[SevenNet-l3i5 (machine-learned potential)] Rh₂Co₃Ni (space group C2/m, monoclinic), -1% uniaxial strain along [001]: lowest Γ-point phonon frequency excluding acoustic modes (imaginary reported as negative) = 102.2 cm⁻¹
[r2SCAN] Ba₂SeH₂ (space group I4/mmm, tetragonal), -1% biaxial strain in the (100) plane (remark: without LO-TO splitting): maximum zone-center phonon frequency (no LO-TO splitting) = 869 cm⁻¹
[HSE06] Zr₄RuPd (space group P4/mmm, tetragonal): electronic density of states near the Fermi level (within about 0.2 eV) = 0.638 states/eV per atom
[AFQMC] LiN₃ (lithium azide) (space group I4/mcm, tetragonal): atomisation energy per atom = 4.002 eV atom⁻¹
[PBEsol] TiZnAl (space group P-6m2, hexagonal), on the lattice of TiZnGa: electronic density of states near the Fermi level (within about 0.2 eV) = 0.446 states/eV per atom, mean Fermi velocity ⟨v_F⟩ = 3.579 10⁵ m/s, Drude plasma energy ħω_p averaged over directions = 3.341 eV, Drude ħω_p (ab-plane component) = 2.125 eV, unscreened plasma frequency along c = 4.946 eV, orientation-averaged ρλ product = 17.67 10⁻¹⁶ Ω m²
[revTPSS] HfCu4Al (space group F-43m): enthalpy of formation = -0.2 eV atom⁻¹
[SevenNet-l3i5 (machine-learned potential)] Lu₂In (space group P6₃/mmc, hexagonal): volume per atom = 27 Å3/atom
[PBEsol+DMFT] MnIrRhSn (space group Pmmm), on the lattice of MnCoIrSn: maximum dynamically screened moment of a d shell in the paramagnetic state = 3.669 μB, maximum instantaneous local moment of a d shell = 3.808 μB
[LDA] Ti2PdNiZn2In2 (space group P-4m2): enthalpy of formation = -0.3 eV atom⁻¹
[PBEsol] LiLuS2 (space group R-3m): enthalpy of formation = -1.9 eV atom⁻¹
[HSE06] Na3Ag2AuF6 (space group C2/m), +1.6% biaxial strain in the (001) plane, other dimensions held: theoretical minimum direct band gap = 3.493 eV
[r²SCAN+D3(BJ)] Zr₂PSeS (space group P2/m, monoclinic): volume per atom = 22 Å3/atom
[HSE06] W₅TaAl₂ (space group P-4m2, tetragonal): theoretical bandgap = 0.0 eV
[rVV10] PbBi2O4 (space group R-3m): enthalpy of formation = -1.2 eV atom⁻¹
[PBEsol] MgPb₄Te₄Se (space group C2/m, monoclinic): shear sound speed (polycrystalline) = 1.796 km/s, Θ_D (elastic) = 189.9 K
[PBEsol] Sr₂Mn₂OTe₂F₂ (space group I4/mmm, tetragonal), -1.5% uniaxial strain along [110]: largest single-site spin moment (m_max) = 3.722 μB, energy relative to the unstrained structure = 1.141 meV atom⁻¹, uniaxial tensile stress (negative in compression) = -1.293 GPa
[SevenNet-0 (machine-learned potential)] Sc₂CS (space group R3m, rhombohedral), +1% biaxial strain in the (0001) plane: volume per atom = 15 Å3/atom
[HSE06] ScHf₂B₆ (space group P6/mmm, hexagonal): electronic density of states near the Fermi level (within about 0.2 eV) = 0.135 states/eV per atom
[MS2] BaMgAlSn2 (space group I-4m2): volume per atom = 28 Å3/atom
[HISS] ordered CaSn₀.₅Si₀.₅As₂ (space group I-4, tetragonal): electron band mass = 0.51 m0
[PET-OMAD-S (machine-learned potential)] Ga3AlP3Sb (space group R3m): enthalpy of formation = -0.3 eV atom⁻¹
[HSE06] La₂P (space group I4₁/amd, tetragonal): theoretical bandgap = 0.0 eV
[LDA] NaHSe (space group R-3m): enthalpy of formation = -0.6 eV atom⁻¹ [experimental value: NaHSe (II, R-3m): formation enthalpy -27.8 kcal/mol]
[r²SCAN+SOC] SrHg₃Ga (space group I4mm, tetragonal), -1.5% uniaxial strain along [100]: electronic density of states near the Fermi level (within about 0.2 eV) = 0.403 states/eV per atom
[AM05] ZrCoNiSi₂ (space group I-4m2, tetragonal), -2% uniaxial strain along [001]: total magnetic moment per atom = 0.1 μ_B/atom
[SCAN] Ca₃Sn₂PbTe₆ (space group C2/m, monoclinic) (remark: doubtful: it includes the strain energy of another functional's geometry): enthalpy of formation = -1.1 eV atom⁻¹
[LDA] PtPdCoNi (space group Imma, orthorhombic): electronic density of states near the Fermi level (within about 0.4 eV) = 1.515 states/eV per atom, spin polarization near the Fermi level = -57.25 %, largest single-site spin moment (m_max) = 1.889 μB
[r2SCAN] Th3P4-type hafnium(IV) nitride, -3% uniaxial strain along [110]: volume per atom = 11 Å3/atom [experimental value: unstrained Hf3N4 (I-43d): volume 10.75 Å³/atom (diffraction)]
[PBEsol] MnRh₂Al₃ (space group P4/mmm, tetragonal), +1.5% biaxial strain in the (001) plane: volume per atom = 13 Å3/atom
[PBEsol] ordered Hf₀.₇₅Ti₀.₂₅Ir (space group Imm2, orthorhombic), -0.5% biaxial strain in the (100) plane: electronic density of states near the Fermi level (within about 0.2 eV) = 0.698 states/eV per atom, energy relative to the unstrained structure = 1.186 meV atom⁻¹, average in-plane stress (σ_xx + σ_yy)/2 (tensile > 0) = -2.081 GPa
[r2SCAN] Nb2WZn (space group P4/mmm): cell parameter a = 3.285 angstrom, c = 6.102 angstrom, density = 10.97 g/cm³, average nearest-neighbor distance = 2.778 angstrom, average distance between Nb and its 14 nearest neighbours = 2.963 angstrom
[r2SCAN] CuPt7Ge2 (space group Cm): mean Cu-site bond distance (CN = 11) = 2.762 angstrom